Calculated properties

## ZnNi5 in Cmmm, +3% uniaxial strain along [100]
HSE06 results
calculated energy gap: 0.0 eV

## C<sub>10</sub>H<sub>6</sub>N<sub>4</sub>O<sub>4</sub> in Fmmm, orthorhombic
HSE03 results
calculated energy gap: 2.8 eV

## B3 magnesium telluride, -3% uniaxial strain along [111]
LDA results
calculated energy gap: 2.3 eV
lab value: unstrained MgTe (F-43m): band gap = 3.5 eV (quoted in the Experimental column of Table 1)

## sulfur(IV) oxide in Aea2, orthorhombic
rev-vdW-DF2 results
calculated energy gap: 2.5 eV

## TaW<sub>2</sub>N<sub>3</sub> in R32, rhombohedral, on the lattice of TaV2N3
PBEsol results
calculated energy gap: 0.0 eV

## Au2AsPO8 in P-4
TM results
calculated energy gap: 1.9 eV

## ZrPt<sub>5</sub>Co<sub>2</sub> in I4/mmm, tetragonal, spins alternating (100) planes
HSE06 results
calculated energy gap: 0.0 eV

## ordered PbS<sub>0.25</sub>Se<sub>0.75</sub> in R-3m, rhombohedral, on the lattice of Ba4SSe3
MS-PBEl results
calculated energy gap: 1.1 eV

## PbReF<sub>6</sub> in R-3m, rhombohedral
HSE06 results
calculated energy gap: 3.6 eV

## Si<sub>4</sub>H<sub>8</sub>N<sub>2</sub>S<sub>2</sub> in C2/c, monoclinic
DD-r²SCANH results
calculated energy gap: 5.7 eV

## Li<sub>2</sub>TeF<sub>6</sub> in P-31c, trigonal
r²SCAN+D3(BJ) results
calculated energy gap: 4.0 eV

## Ta2Cr in I4/mmm, +1% uniaxial strain along [110], other dimensions held
LDA results
calculated energy gap: 0.0 eV